Ge1 Si1 W1 [Amm2] by PBE → unit-cell parameter a 9.308 Å, b-axis lattice constant 4.651 Å, c-axis lattice parameter 8.073 Å
As1 Co1 P1 [P2_1] by PBE → formation energy per atom -0.40 eV/atom
Br3 I5 Mg4 [Cm], two-dimensional (2D) nanosheet, 1 ML by r2SCAN+D3(BJ) → cleavage energy 0.18 J/m^2
Hf2 S3 Se3 Zr1 [Cm], two-dimensional (2D) nanosheet, 1 ML by PBE+D3(BJ) → mean nearest-neighbour distance 2.586 Å, thickness excluding van der Waals radii 3.229 Å, unit-cell parameter a 3.684 Å, b-axis lattice constant 19.11 Å
α-SnO [P4/nmm], sheet, 4 layers by r2SCAN+rVV10 → E_vac − E_VBM 4.33 eV; vs expt.: SnO (P4/nmm): ionisation energy = 4.65 eV (film, p-type, measured in air, photoelectron spectroscopy in air)
Ti2C (dititanium carbide) [C2/m], substitutional oxygen impurity at the carbon site (O_C), sublattice concentration 1/12 by revPBE (remark: doubtful: it includes the strain energy of another functional's geometry) → ΔE_sub -2.92 eV
GeSiO4 [Cmmm] by PBE0@PBE → calculated bandgap energy 5.39 eV
CuPt-ordered Ga2PAs, neutral phosphorus vacancy (V_P), 28-atom simulation cell by PBE → avg. 1NN radial relaxation around the defect (+ outward, − inward) -0.168 Å, maximum atomic displacement in the host lattice 0.644 Å
monoclinic zirconia [P2_1/c] by PBEsol → unit-cell parameter a 5.128 Å, b-axis lattice constant 5.212 Å, c-axis lattice parameter 5.295 Å, ρ_calc 5.864 g/cm³, mean nearest-neighbour distance 2.083 Å, conventional-cell β 99.61 deg; vs expt.: a = 5.151, b = 5.212, c = 5.317 Å (high-resolution neutron powder diffraction, on the paper's own axes), density = 5850 kg/m³ (monoclinic baddeleyite, 298 K)
Hf2 N5 Nb1 Ti2 [R3m], neutral hafnium antisite on the niobium site (Hf_Nb), 40-atom simulation cell by PBEsol → mean density of states in a window of roughly ±0.4 eV centred on EF 0.361 states/eV per atom
Ni3 Pd3 Rb4 S8 [C2], neutral nickel antisite on the palladium site (Ni_Pd) (site 3 of 3), 36-atom supercell, elemental reference states by RPBE (remark: doubtful: it includes the strain energy of another functional's geometry) → E_f -0.16 eV
alpha-PbO2-type SnO2 [Pbcn], (100) surface, 7.2 Å film by HSE06@PBE → electron affinity (EA) 6.62 eV; vs expt.: SnO2 (phase not stated): electron affinity = 4.3 eV (conduction band minimum relative to vacuum)